Computed values

Q: What does PBEsol give for ScInN2 [R-3m]?
A: The elastic constant C13 is 102.3 GPa, the elastic constant C33 is 358.9 GPa, the elastic constant C44 is 86.00 GPa, the Poisson's ratio (Hill average) is 0.263, the longitudinal speed of sound in a polycrystal is 7.230 km/s and the transverse speed of sound in a polycrystal is 4.099 km/s.

Q: What does r²SCAN give for laffittite (AgHgAsS3) ((001)-plane biaxial strain: -3%)?
A: The lattice constant a is 6.497 Å, the lattice constant b is 11.00 Å, the lattice constant c is 8.021 Å, the density is 5.988 g/cm³, the mean distance to the nearest neighbour is 2.326 Å and the shortest distance from S to its first shell of neighbours is 2.248 Å.
Experimentally, AgHgAsS3 (Cc) has a = 6.643, c = 7.732 Å (X-ray diffraction, on the paper's own axes). Experimentally, unstrained AgHgAsS3 (laffittite, Cc) has a density of 6.11 g/cm³.